Simulation summary

ordered PbS$_{0.2}$Te$_{0.8}$ (11$\bar{2}$0) surface [R$\bar{3}$m], 4.5 Å film | PBEsol | surface energy 0.3 J/m²
V$_4$Mo$_5$ [I4/mmm] | PET-OMat-S (machine-learned potential) | bulk modulus 221 GPa
Ru$_3$Co$_6$Cu$_5$ [P3m1], cobalt-site rhodium (site 5 of 6), 5.56% Rh | PBEsol (remark: doubtful) | lattice constant a 2.562 Å | lattice constant c 28.57 Å | mean distance from the doped site to its 12 nearest neighbours 2.522 Å | change in volume per atom 0.757 %
SnGe2Si4 [P1], As substituting for Sn (next to 1 Ge, 1 Si and 2 Sn), 1 in 4 | r2SCAN | lattice constant a 3.967 Å | lattice constant b 6.887 Å | lattice constant c 11.97 Å | mean distance from the doped site to its 4 nearest neighbours 2.551 Å | change in volume per atom -1.512 %
La$_2$Pd$_2$O$_5$ (101) surface [P4$_2$/m], 8.5 Å film | PET-OMAD-S (machine-learned potential) | surface energy 1.0 J/m²
ordered Cd$_{0.875}$Hg$_{0.125}$S$_{0.875}$Se$_{0.125}$ [Cm], neutral sulfur vacancy (site 4 of 5), 32-atom cell | GW (G0W0 from r2SCAN) | calculated widest gap near the Fermi level 2.003 eV | calculated gap between filled and empty levels 2.003 eV
gamma-CuMoO$_4$, oxygen-site nitrogen (site 6 of 12), 1 in 24 | r2SCAN+rVV10 (remark: doubtful: it includes the strain energy of another functional's geometry) | substitution energy 4.2 eV
ordered MoCoGe$_{0.25}$Si$_{0.75}$ [C2], silicon-site gallium (site 1 of 2), 1 in 9 | HSE06 | substitution energy 1.0 eV
BaGaF$_5$ [C2/c] | HSE06 | volume 18 Å³ per atom [observed: BaGaF5 (P212121): volume 14.02 Å³/atom (diffraction)]
ordered GaP$_{0.5}$Sb$_{0.5}$ [C2/m] | LDA | density of states within about 0.2 eV of the Fermi level 0.427 states/eV per atom | mean Fermi velocity 9.105 10⁵ m/s
BiSbTe$_2$Se, neutral tellurium antisite on the selenium site (next to 3 Sb) in a sheet, 20-atom cell, from the pure elements | PET-MAD-S 1.6 (machine-learned potential) | defect formation energy 0.1 eV
NbMo2Se4Te2, neutral Te-on-Se antisite (next to 2 Mo and 1 Nb) in a sheet, 27-atom cell, from the pure elements | HSE06 (remark: doubtful: it includes the strain energy of another functional's geometry) | defect formation energy 0.5 eV